DFT results

With HSE06, we obtain for Pb4CdTe3Se2 (#12) a volume of 31.4 Å³ per atom.
With PBEsol, we obtain for HgCN2 (I-42d) a volume of 16.0 Å³ per atom. In the lab, HgCN2 (P21/c) shows a volume of 15.25 Å³/atom (diffraction).